[r2SCAN+rVV10] tetragonal Sr2FeH5F in I4mm: mean atomic volume = 11.2 Å^3/atom
[r2SCAN+rVV10] orthorhombic SrAc2Te3 in Immm: net magnetization = 0.00 μB per atom
[r2SCAN+rVV10] hexagonal Cs3Li2SnAs3 in P-62m: mean atomic volume = 32.9 Å^3/atom
[G0W0 with spin-orbit coupling] monoclinic KGa2H2Te in Cm: calculated electronic band gap = 2.01 eV
[DFT-HSE06] Li3ScF6 in P321: calculated electronic band gap = 9.25 eV
[r2SCAN+rVV10] monoclinic Tl2Se3 (thallium(III) selenide) in C2/c: mean atomic volume = 27.6 Å^3/atom
[DFT-r2SCAN] Na8Sb2S9 in P-3m1: enthalpy of formation = -0.93 eV/atom
[DFT-r2SCAN] orthorhombic TiCoH3 in Cmcm: net magnetization = 0.00 μB per atom
[DFT-r2SCAN] Ca2OsH6 in P-3m1: mass density = 4.86 g/cm³, cohesive energy of the solid = 3.48 eV/atom
[DD-RSH-CAM with spin-orbit coupling] orthorhombic ZnIBr in P2221: calculated electronic band gap = 4.85 eV
[a learned potential, harmonic, on a structure that the potential relaxed and DFT didn't] tetragonal TiReH3 in P4/nmm, element: H: lowest Γ-point optical phonon frequency from a machine-learned potential (negative if imaginary) = 101 cm-1, highest Γ-point phonon frequency without LO-TO splitting (machine-learning potential) = 1404 cm-1, lowest cell-doubling zone-boundary phonon frequency (MLIP, imaginary modes shown as negative) = 38 cm-1, imaginary soft-mode frequency from an ML potential (most negative value, 0 if none) = 0 cm-1, maximum phonon frequency (machine-learning potential) = 1440 cm-1, first moment of the normalised phonon DOS from a machine-learned potential = 848 cm-1
[r2SCAN+rVV10] rhombohedral Tl4V2O7 (thallium pyrovanadate) in R-3m: electron DOS mass = 2.49 m_e, m*_e along the lightest axis = 0.80 m_e, vertical energy gap from the conduction band edge to the next band up = 0.38 eV, hole DOS mass = 0.93 m_e, effective hole mass m_h* along the direction of smallest mass = 0.57 m_e, m_h* along the heaviest direction = 6.26 m_e
[r2SCAN+rVV10] orthorhombic Sr2SnSe3 in Imm2: net magnetization = 0.00 μB per atom
[DFT-r2SCAN] tetragonal AuAlTe2 in I-42d: mass density = 6.63 g/cm³, cohesive energy of the solid = 3.23 eV/atom
[DFT-PBE] rhombohedral InSb2Te in R-3m: enthalpy of formation = 0.05 eV/atom
[DFT-r2SCAN] hexagonal YAl2 (yttrium dialuminide) in P63/mmc: calculated electronic band gap = 0.00 eV; vs experimental value: YAl2 (Fd-3m): band gap 0 eV (a metal, no gap)
[r2SCAN+rVV10 with independent particles and HSE06's gap, where absorption reaches 1 per μm] cubic K2TeCl6 in Fm-3m, gap: HSE06, wavelength: 589, thickness: 500 (remark: by direct transitions alone, 0.31 eV above the indirect gap): absorption onset (α = 1 μm⁻¹) = 3.42 eV
[DFT-HSE06] hexagonal LiAuC2 in P-6m2: calculated electronic band gap = 2.01 eV
[DFT-HSE06] orthorhombic BN (boron nitride) in Amm2: calculated min. direct gap = 1.90 eV; vs experimental value: BN (hexagonal (layered), P63/mmc): smallest direct gap 6.42 eV (film, 300 K, photocurrent excitation spectroscopy)
[DFT-PBE] tetragonal Li5RuRhSi3 in I-4m2: mass density = 3.35 g/cm³, decomposition energy (negative if stable) = 105 meV atom⁻¹, cohesive energy of the solid = 3.77 eV/atom, density of states at the Fermi energy = 0.27 per eV per atom
[DFT-HSE06] Sr3Ag2O6 in Pmmm: calculated electronic band gap = 2.62 eV
[r2SCAN+rVV10] monoclinic ZrICl in P2/m: enthalpy of formation = -1.38 eV/atom
[DFT-HSE06] NbOBr3 in Ama2: calculated electronic band gap = 1.94 eV
[DFT-r2SCAN] tetragonal ScFeIr6 in P4/mmm: mass density = 18.06 g/cm³, cohesive energy of the solid = 6.80 eV/atom, density of states at the Fermi energy = 0.833 per eV per atom
[DFT-r2SCAN] orthorhombic SrPd5P3 in Cmcm: net magnetization = 0.00 μB per atom
[DFT-HSE06] tetragonal K2ZnSiO4 in I-4: calculated min. direct gap = 5.72 eV
[DFT-r2SCAN] monoclinic Sr3TeO6 (strontium orthotellurate) in P21/c: mean atomic volume = 14.4 Å^3/atom; vs experimental value: Sr3TeO6 (P-1): volume 14.36 Å³/atom (296 K, diffraction)
[DFT-r2SCAN] trigonal K2Al2Sb2O7 in P-3m1 (remark: without LO-TO splitting): highest phonon wavenumber at q = 0 (without LO–TO splitting) = 1001 cm-1
[DFT-r2SCAN] Ni3Be2Zn in Cmmm: calculated electronic band gap = 0.00 eV
[r2SCAN+rVV10] tetragonal ZrCuSiAs in P4/nmm: mean atomic volume = 16.0 Å^3/atom
[DFT-PBEsol] PrW4C4 in I4/m: PBEsol orientation-averaged coefficient of linear thermal expansion α at 300 K in the full quasiharmonic approximation = 4.3 ppm/°C, fraction of the positive thermal expansion canceled by negative-Grüneisen modes at 300 K (PBEsol) = 0.0 %, PBEsol magnitude of the mean linear thermal expansivity at T = 300 K = 4.2 ppm/°C
[DFT-r2SCAN] hexagonal Hf2InS in P-6m2: mass density = 10.59 g/cm³, decomposition energy (negative if stable) = 56 meV atom⁻¹, cohesive energy of the solid = 5.45 eV/atom, density of states at the Fermi energy = 0.40 per eV per atom